Computed values

With optB88-vdW, we obtain for Li₂PdGa (space group F4̄3m, no. 216) a density of electronic states g(E) within roughly 0.2 eV on either side of the Fermi level of 0.370 states/eV per atom and a mean carrier speed at the Fermi energy of 8.409 10⁵ m/s.
Calculations on SnGeO₄ (space group I4₁md, no. 109) (+3% biaxial strain in the (001) plane, other dimensions held) with r²SCAN yield an electron band mass of 0.20 m_e.
With PET-OMat-S (machine-learned potential), we obtain for MnZn2Te3 (space group Cm) an enthalpy of formation of -0.36 eV atom⁻¹.
Calculations on Rh with PET-MAD-S 1.6 (machine-learned potential) yield a Hill-averaged shear modulus GH of 147.4 GPa, an E_VRH of 366.6 GPa, a second-order elastic constant C11 of 388.3 GPa, a second-order elastic constant C12 of 163.3 GPa, a second-order elastic constant C44 of 176.7 GPa and a ν (Hill average) of 0.244. Measurements on it find a shear modulus of 150 GPa (fcc, 293 K), a Young's modulus of 380 GPa (fcc), a C11 of 413 GPa (single crystal), a C12 of 193.5 GPa (single crystal, 300 K), a C44 of 184 GPa (fcc, 300 K) and a Poisson's ratio of 0.26 (fcc, 298 K, annealed).
With MACE-MPA-0 (machine-learned potential), we obtain for CsCl-type PdLi (space group Pm-3m) a bulk modulus B0 of 61 GPa.
With GGA-PBE, we obtain for Ag₃Cu₃N₂ (space group P4̄m2, no. 115) a bulk modulus B0 of 89 GPa.
With GGA-PBEsol, we obtain for NiAl₂ (space group Fm3̄m, no. 225) (remark: without LO-TO splitting) a highest optical phonon frequency at Γ of 317 cm^-1.
With GGA-PBEsol, we obtain for a sheet of ScVTe₁₀ a magnetic moment of 0.06 μB per atom.
With rev-vdW-DF2, we obtain for SnPb₃Se₃Te (space group P4mm, no. 99) an enthalpy of formation of -0.49 eV atom⁻¹.
With GGA-PBEsol, we obtain for CoNi3Al4 (space group P4/mmm) (at 3 GPa) a volume change of -1.617 %.
Calculations on Cs₄BiTaF₁₂ (space group P3̄m1, no. 164) (-3% uniaxial strain along [1-100]) with GGA-PBE (remark: doubtful) yield a c of 11.02 Å.
With SevenNet-0 (machine-learned potential), we obtain for FeCo₂Ni (space group P4/mmm, no. 123) (+2.4% biaxial strain in the (001) plane) a ΔE vs. the undeformed cell of 11.12 meV per atom and an average in-plane stress (σxx + σyy)/2 (tensile > 0) of 5.770 GPa.
Calculations on Fe (space group Fm3̄m, no. 225) (+3% biaxial strain in the (110) plane) with GGA-PBE yield a magnetic moment of 1.17 μB per atom. In the lab, unstrained Fe (Im-3m) shows a saturation moment per atom of 2.22 μB (ground state).
Calculations on SiGe (space group P6₃/mmc, no. 194) with LDA yield a volume of 17.2 Å^3/atom.
Calculations on MoSSe (space group P-6m2) (-0.5% uniaxial strain along [11-20]) with GFN1-xTB (tight binding) yield an electron band mass of 0.81 m_e.
Calculations on Nb₂WTiO₈ (space group Pm, no. 6) (-0.8% biaxial strain in the (001) plane) with r²SCAN yield a cell parameter a of 4.810 Å, a unit-cell parameter b of 2.861 Å, a c of 9.803 Å, a density ρ of 6.715 g/cc, a nearest-neighbor distance averaged over all atoms of 1.974 Å and a minimum first-shell distance around Ti of 1.932 Å.
With r2SCAN+D4, we obtain for KAg₂AuO₂ (space group Imm2, no. 44) (remark: doubtful: it includes the strain energy of another functional's geometry) an enthalpy of formation of -0.26 eV atom⁻¹.
With GGA-PBEsol, we obtain for Al2NP (space group R3m) (+3% biaxial strain in the (0001) plane, other dimensions held) a calculated band gap of 0.00 eV.
Calculations on face-centered cubic Co with GGA-PBEsol yield a volume of 10.4 Å^3/atom. In the lab, it shows a volume of 11.17 Å³/atom (diffraction).
With PBE+D3(BJ), we obtain for β-BiI (+1.5% biaxial strain in the (001) plane) (remark: doubtful) a hole effective mass (harmonic mean over directions) of 0.569 m_e.
With LAK, we obtain for Ge₂SiC (space group R3m, no. 160) a density of electronic states g(E) within roughly 0.2 eV on either side of the Fermi level of 0.301 states/eV per atom and a mean carrier speed at the Fermi energy of 7.528 10⁵ m/s.
With WC, we obtain for SnBi (space group P6₃/mmc, no. 194) (remark: doubtful: it includes the strain energy of another functional's geometry) an energy per atom referenced to the Cmce structure of 42.79 meV per atom.
With SevenNet-0 (machine-learned potential), we obtain for Ta₂S₅ (space group Pmm2, no. 25) a lowest zone-center optical phonon frequency (negative if imaginary) of -79.84 cm^-1.
Calculations on MgZn₂O₃ (space group P3m1, no. 156) (-1.5% biaxial strain in the (0001) plane) with vdW-DF-C09 yield a hole effective mass (harmonic mean over directions) of 0.816 m_e.